Task: estimate the HSE06 result for the MoRh2Zn(110) surface (P4/mmm) (5.9 Å film).
Answer: mean density of states in a window of roughly ±0.2 eV centred on E_F 0.408 states/eV per atom

Q: What does r2SCAN+SOC give for substitutional Ge on the Sb site (GeSb) in Ba6PtSb2 (P31m) (1 in 6)?
A: The mean density of states in a window of roughly ±0.4 eV centred on E_F is 0.798 states/eV per atom.

Q: What does PBEsol give for TiRuRhZn (P4mm)?
A: The mean density of states in a window of roughly ±0.4 eV centred on E_F is 0.544 states/eV per atom.

Q: What does HSE06 give for the BaLaAl2Ge2(11-20) surface (P-3m1) (6.4 Å film)?
A: The mean density of states in a window of roughly ±0.2 eV centred on E_F is 0.422 states/eV per atom.

Task: estimate the r2SCAN result for Sr4Mg2In6Al7Cd (C2) (close pair).
Answer: mean density of states in a window of roughly ±0.4 eV centred on E_F 0.259 states/eV per atom

Task: estimate the r2SCAN result for the Ir4Ni(10-11) surface (R-3m) (7.0 Å film).
Answer: mean density of states in a window of roughly ±0.2 eV centred on E_F 1.355 states/eV per atom

Q: What does PBEsol give for substitutional Sc on the Ag site (ScAg) in L1₂-ordered Pt3Ag (1 in 8)?
A: The energy of substitution is -4.28 eV.

Task: estimate the r2SCAN result for the Mg4Rh2PtAu(10-10) surface (R-3m) (6.4 Å film).
Answer: specific surface energy 1.71 J m-2

Task: estimate the LDA result for the TiNb2(101) surface (I4/mmm) (12.4 Å film) (remark: doubtful: it includes the strain energy of another functional's geometry).
Answer: specific surface energy 2.25 J m-2

Task: estimate the GLLB-SC result for Br substituting for F in Rb2ScAgF6 (I4/mmm) (1 in 18).
Answer: computed largest eigenvalue gap in the neighborhood of the Fermi level 5.776 eV and computed energy separation between the highest filled and lowest empty states 5.776 eV

Q: What does HSE06 give for the BaGa(11-20) surface (P63/mmc) (11.2 Å film) (remark: doubtful: it includes the strain energy of another functional's geometry)?
A: The specific surface energy is 0.52 J m-2.

Q: What does r2SCAN give for a neutral Ga-on-Rh antisite in Sc3Rh2PdGa3 (P31m) (27-atom cell)?
A: The average outward breathing displacement of the defect's nearest neighbours is 0.062 Å and the max. displacement of host atoms is 0.129 Å.

Q: What does vdW-DF-C09 give for a (10-10)-oriented film of CoSn (about 10 Å thick, with Si for the outermost Sn)?
A: The mean density of states in a window of roughly ±0.2 eV centred on E_F is 0.969 states/eV per atom, the near-E_F spin polarization is -32.19 % and the largest local spin magnetic moment μ_spin is 0.375 μ_B.

Task: estimate the r2SCAN result for a (101) film of W2Cr (about 12 Å thick ({310} on the underlying cubic axes)).
Answer: mean density of states in a window of roughly ±0.2 eV centred on E_F 0.661 states/eV per atom

Q: What does HSE06 give for K2Li4SbAs (Pmm2)?
A: The computed energy gap is 1.29 eV.

Q: What does MACE-MPA-0+D3(BJ) (machine-learned potential) give for LaTaO4 (Cmc21)?
A: The cell volume per atom is 13.8 Å^3/atom.
Experiment gives LaTaO4 (Cmc21) a volume of 13.70 Å³/atom (diffraction).

Q: What does r2SCAN give for HfCoAs (Pnma)?
A: The formation enthalpy is -0.79 eV atom⁻¹.

Task: estimate the r2SCAN+rVV10 result for Lu2MoO6 (I-42m) (remark: doubtful).
Answer: reciprocal of the direction-averaged inverse hole effective mass 2.107 mₑ

Task: estimate the r2SCAN+D3(BJ) result for a two-dimensional crystal of ZnBi2F12 (P-1) (2 layers).
Answer: ionization energy 10.92 eV

Task: estimate the N12-SX result for the Cs2TeCl4Br2(100) surface (I4/mmm) (11.3 Å film) (remark: doubtful: it includes the strain energy of another functional's geometry).
Answer: specific surface energy 0.07 J m-2

Task: estimate the HSE06 result for the Tl2HgBr4(001) surface (C2/m) (14.8 Å film).
Answer: computed minimum direct band gap 3.180 eV

Task: estimate the r2SCAN result for the neutral Sc self-interstitial (Sc_i) in Sc6As5Se (C2/m) (36-atom cell).
Answer: mean density of states in a window of roughly ±0.4 eV centred on E_F 0.369 states/eV per atom

Task: estimate the r2SCAN result for the NaAg2Cl3(100) surface (I4/mmm) (9.7 Å film).
Answer: specific surface energy 0.39 J m-2

Task: estimate the r2SCAN result for a neutral interstitial Xe atom (Xe_i) in NiAu2Sb6 (P-31m) (27-atom cell).
Answer: max. displacement of host atoms 0.370 Å